When CsCl-type LaAg is calculated with DFT (PBE), the average volume per atom is 28.1 Å³ per atom. In the lab, it shows a volume of 26.58 Å³/atom (diffraction).
When FePt9 [P-6m2] is calculated with PET-OMat-S (machine-learned potential), the bulk modulus B is 228 GPa.
We ran DFT-LDA on tetragonal Ga2InPAs2 [#119] and found that its lowest zone-centre optic mode frequency (negative when imaginary) is 56.98 cm^-1.
We ran DFT-LDA on InGa3N4 [P-6m2] and found that its calculated band gap is 0.73 eV. Experimentally, InGa3N4 (alloy, P63mc) has a band gap of 2.55 eV (film, 105 nm, 295 K, optical transmission).
When InAlN2 [I-42d] is calculated with optB86b-vdW (remark: doubtful: it includes the strain energy of another functional's geometry), the relative total energy (Pmc21 phase taken as zero) is -7.76 meV/atom.
When trigonal MgPbSe2 [#156] is calculated with HSE06@PBE, the calculated direct band gap is 1.964 eV.
We ran PBEsol+D3 on monoclinic ZnMgCl4 [#10] (remark: doubtful) and found that its mh* (harmonic average over directions) is 2.198 m_e.
When trigonal TiPbNAs [#156] is calculated with DFT-LDA, the DOS near EF (about ±0.2 eV) is 0.421 states/eV per atom and the average band velocity magnitude at EF is 7.481 10⁵ m/s.
We ran rigid-ion Morse (force field) on monoclinic Sc2GeSiO7 [#12] (ordering with C2/m symmetry, 100% of pairs unlike) and found that its isotropic shear modulus μ (Hill approximation) is 69.49 GPa, its VRH-averaged elastic modulus E is 182.8 GPa, its Γ-point frequency of the computational cell's topmost phonon branch is 1048 cm^-1 and its energy difference ΔE with respect to the Cm ordered configuration is 0.329 meV/atom.
When cubic perovskite BaRuO3 [Pm-3m] is calculated with r2SCAN meta-GGA, the net spin moment is 0.46 μB/atom. Experimentally, BaRuO3 (Pm-3m) has a saturation moment per atom of 0.16 μB (3C cubic perovskite).
We ran PET-OMAD-S (machine-learned potential) on Pb3C2Ge [P3m1] and found that its formation energy per atom is 1.16 eV per atom.
We ran DFT (PBE) on AuCu3Sn4 [P-6m2] (+3.6% shear strain between [1-100] and [0001]) and found that its DOS near EF (about ±0.4 eV) is 0.337 states/eV per atom.
We ran DFT (PBEsol) on a nanosheet of SnSeTe (remark: doubtful) and found that its work function is 5.08 eV.
We ran HSE06@PBE on hexagonal ZnHgS2 [#186] and found that its calculated band gap is 1.41 eV.
When hexagonal CrWTe4 [#187] (+1.2% (0001) biaxial strain) is calculated with rev-vdW-DF2, the lattice parameter along the a axis is 3.623 angstrom, the lattice parameter c is 13.60 angstrom, the ρ_calc is 8.014 g/cm3, the average nearest-neighbour interatomic distance is 2.720 angstrom, the min. W–1NN distance is 2.752 angstrom and the largest W–ligand distance in the first coordination shell is 2.752 angstrom.
When NbZr2O6 [Immm] (at 4 GPa) is calculated with DFT (PBEsol), the average volume per atom is 10.4 Å³ per atom.